- orthorhombic Ba5In4S7Te4 (Imm2), (001)-plane biaxial strain: +1%: PBEsol mean atomic volume 31.1 Å³/atom; vs experiment: unstrained Ba5In4S7Te4 (Imm2): volume 31.43 Å³/atom (293 K, diffraction)
- C11b TaNi2, at 9 GPa: PBE cell length a 3.130 Å, lattice constant c 7.809 Å, mass per unit volume 12.95 g/cm³, average nearest-neighbor distance ⟨dNN⟩ 2.566 Å, shortest Ni nearest-neighbour distance 2.564 Å, maximum first-shell Ni–neighbour separation r_max 2.610 Å; vs experiment: TaNi2 (I4/mmm) at ambient pressure: a = 3.154, c = 7.905 Å (diffraction)
- monoclinic Au2PdInSn4 (P2/m): r2SCAN N(E) within ~0.2 eV of EF 0.403 states/eV per atom
- SrAlS2F (P4/mmm): revPBE formation enthalpy -1.92 eV/atom
- L12 Pd3Au, (110)-plane biaxial strain: -2%: PET-OMAD-S (machine-learned potential) mean atomic volume 14.9 Å³/atom
- chalcopyrite MgSiN2 (I-42d), -2.25% strain applied along the [110] axis: PBE+D3(BJ) calculated energy gap 3.47 eV; vs experiment: unstrained MgSiN2 (wurtzite-type superstructure, orthorhombic, Pna21): band gap 5.6 eV (powder, X-ray absorption and emission spectroscopy)
- monoclinic ordered Sn1.5Ge0.5SiN4 (Pm), +1% strain applied along the [001] axis: PBE maximum first-shell Ge–neighbour separation r_max 1.878 Å, ⟨ε⊥⟩ -0.354 %
- trigonal Zn2NBr (P3m1): vdW-DF-cx (remark: without LO-TO splitting) highest Γ-point phonon frequency 588 cm^-1
- triclinic TeSe5 (P1): HSEsol calculated energy gap 0.79 eV
- rhombohedral Li2CaSi2O6 (R-3): LDA me* 0.49 mₑ
- orthorhombic ordered Ba0.5Sr0.5TiO3 (Amm2), +0.5% strain applied along the [100] axis: PET-MAD-S 1.6 (machine-learned potential) energy difference ΔE with respect to the unstrained lattice 0.216 meV per atom, σ (uniaxial, tension positive) 1.118 GPa
- TiO2(B), -0.75% strain applied along the [010] axis: PBEsol maximum first-shell Ti–neighbour separation r_max 2.132 Å, ⟨ε⊥⟩ 0.235 %
- wurtzite SiC, (0001)-plane biaxial strain: -1.5%: Vashishta (force field) energy difference ΔE with respect to the unstrained lattice 6.775 meV per atom, mean in-plane stress σ∥ (positive = tensile) -7.300 GPa
- tetragonal ZrAgZnC2 (I-4m2), -2.4% biaxial (001) strain at constant perpendicular cell length: PBE N(E) within ~0.2 eV of EF 0.433 states/eV per atom, energy difference ΔE with respect to the unstrained lattice 16.63 meV per atom, mean in-plane stress σ∥ (positive = tensile) -6.114 GPa
- cubic NiW2 (Fm-3m): PBEsol N(E) within ~0.2 eV of EF 1.228 states/eV per atom, mean Fermi velocity ⟨vF⟩ 3.631 10⁵ m/s
- C15 ScAl2 (Fd-3m): LDA N(E) within ~0.2 eV of EF 0.604 states/eV per atom
- Pt3Zn3Ga2 (Pmm2), on the lattice of Pt3Cd3Ga2: PBEsol average nearest-neighbor distance ⟨dNN⟩ 2.676 Å, average distance from the Zn site to its 12 nearest neighbors 2.908 Å
- Ru2FeSn (Fm-3m), +1.2% biaxial strain in the (001) plane: PBEsol net magnetic moment μ 1.03 Bohr magnetons per atom; vs experiment: unstrained Ru2FeSn (Heusler, Fm-3m): saturation moment per atom 0.825 μB (77 K, in a field of 7 kOe)
- rhombohedral ScBi2FeO6 (R3), -0.75% strain applied along the [0001] axis: optB88-vdW (remark: not the ground state) net magnetic moment μ 0.50 Bohr magnetons per atom
- orthorhombic AlGa2N3 (Imm2), (001)-plane biaxial strain: +0.5%: PBEsol cell length a 3.170 Å, unit cell dimension b 9.506 Å, lattice constant c 4.428 Å, mass per unit volume 5.189 g/cm³, average nearest-neighbor distance ⟨dNN⟩ 1.912 Å, shortest Ga nearest-neighbour distance 1.949 Å
- rhombohedral ordered NiGe0.25Si0.75 (R3): PW91 (remark: doubtful: it includes the strain energy of another functional's geometry) formation enthalpy -0.28 eV/atom
- LaSc (P4/mmm): optB88-vdW lowest optical phonon frequency at Γ (imaginary shown as negative) 147.6 cm^-1
- cubic LaIn3 (Pm-3m): PBEsol N(E) within ~0.2 eV of EF 0.527 states/eV per atom, Hill shear modulus 32.96 GPa, VRH-averaged elastic modulus E 83.27 GPa, C11 97.56 GPa, C12 39.06 GPa, C44 35.70 GPa
- Al5PAs2Sb2 (Cm): PBEsol0 calculated energy gap 2.22 eV
- trigonal TiSi3C4 (P3m1): rev-vdW-DF2 hole effective mass (harmonic mean over directions) 0.728 mₑ
- orthorhombic ordered Hf0.25Ti0.75O2 (Cmmm), (010)-plane biaxial strain: -0.75%: GFN1-xTB (tight binding) mean atomic volume 9.6 Å³/atom
- Mo4S7Se (Cm): r2SCAN+D3(BJ) mean atomic volume 18.2 Å³/atom
- W2Mo2Se3Te5 (P3m1), +2% uniaxial strain along [0001]: rev-vdW-DF2 mean atomic volume 23.9 Å³/atom
- trigonal Zr3CN2 (P-3m1), +2% biaxial (0001) strain at constant perpendicular cell length: PBE N(E) within ~0.2 eV of EF 0.308 states/eV per atom
- trigonal Y2Sc3BN6 (P3m1): SevenNet-l3i5 (machine-learned potential) mean atomic volume 11.6 Å³/atom
- rhombohedral In2PBi (R3m): PBE+D3(BJ) N(E) within ~0.2 eV of EF 0.153 states/eV per atom, mean Fermi velocity ⟨vF⟩ 3.805 10⁵ m/s
- ZrSiGe2 (P3m1): PBE mean atomic volume 26.2 Å³/atom